Simulation summary

Calculations on GdAsO3 [P21/c] with HSE06 yield a calculated Eg^dir of 4.06 eV.

With HSE06, we obtain for CaCl2-type PtO2 a calculated Eg^dir of 2.19 eV.

With HSE06, we obtain for tetragonal Cd4MnTe5 [No. 119] a calculated Eg^dir of 1.90 eV and a calculated band gap with SOC of 1.68 eV. In the lab, Cd4MnTe5 (alloy, F-43m) shows a band gap of 1.72 eV (UV-visible-NIR absorption edge).

Calculations on Ba3NiO4 [R-3] with r2SCAN+U yield a calculated Eg^dir of 2.32 eV.